1. Al5C3N [P63mc, no. 186], +3% (10-10) biaxial strain: DFT-LDA calculated bandgap 0.51 eV [expt.: unstrained Al5C3N (alloy, P63/mmc): band gap 2.2 eV]
2. TiV2SnS8 [P2/m, no. 10]: DFT-LDA calculated bandgap 0.00 eV
3. BaPb2SrO4 [P4/mmm, no. 123]: evGW0@r²SCAN calculated bandgap 0.33 eV
4. TiPtAl [P63/mmc, no. 194]: HISS calculated bandgap 0.00 eV
5. Au2CuSn [R3m, no. 160], -1.5% (10-10) biaxial strain, out-of-plane dimension fixed: HSE06 hybrid DFT calculated bandgap 0.00 eV
6. Ga4In2N4SbP [Cm]: HSE06 hybrid DFT calculated bandgap 0.00 eV
7. NiPt5Cu4Ga2 [C2/m, no. 12], at 4 GPa: HSE06 hybrid DFT calculated bandgap 0.00 eV
8. VTaC [R3m, no. 160]: HSE06 hybrid DFT calculated bandgap 0.00 eV
9. BeZnSe2 [Pmc21, no. 26]: evGW@r²SCAN calculated bandgap 4.20 eV
10. Rh2CdHg3 [Cmmm, no. 65], ε_[010] = +1.5%, uniaxial: HISS+SOC calculated bandgap 0.00 eV
11. Li2AgAsS4 [I-42m], +4.5% biaxial strain in the (100) plane: HSE03+SOC calculated bandgap 2.27 eV
12. GaB7N8 [P3m1]: HSE12 calculated bandgap 6.67 eV
13. Ti2HgCl4 [C2/m, no. 12], at 2 GPa: LDA (VWN) calculated bandgap 0.17 eV
14. LaYCu2 [Amm2, no. 38]: HISS calculated bandgap 0.00 eV
15. B1 YP: HSEsol calculated bandgap 0.00 eV [expt.: band gap 1.0 eV]
16. ScInN2 [R3m]: PBEsol+SOC calculated bandgap 1.20 eV
17. V3MoSe2Te6 [P3m1, no. 156], using the W3MoSe2Te6 cell parameters: DFT-LDA calculated bandgap 0.00 eV
18. Zn3Se2Te [Imm2]: r2SCAN meta-GGA calculated bandgap 1.57 eV
19. HgMn3SeTe3 [P3m1, no. 156]: PBEsol+SOC (remark: not the ground state) calculated bandgap 0.00 eV
20. CsNaLiTaS4 [I-4, no. 82], at 2 GPa: rev-vdW-DF2 calculated bandgap 2.50 eV
21. Ba2CdH6 [P-3m1]: DD-PBE0 calculated bandgap 2.66 eV
22. Mg3Zn2Se5 [I-4m2], +3% uniaxial strain along [110], other dimensions held: HSE06 hybrid DFT calculated bandgap 2.83 eV
23. Ti4V2CN5 [P3m1, no. 156]: HSE06 hybrid DFT calculated bandgap 0.00 eV
24. In4GaN5 [R-3m, no. 166], using the Sc4GaN5 cell parameters: vdW-DF calculated bandgap 0.91 eV [expt.: Ga0.2In0.8N (alloy, P63mc): band gap 0.98 eV (film, 10 K, photoluminescence)]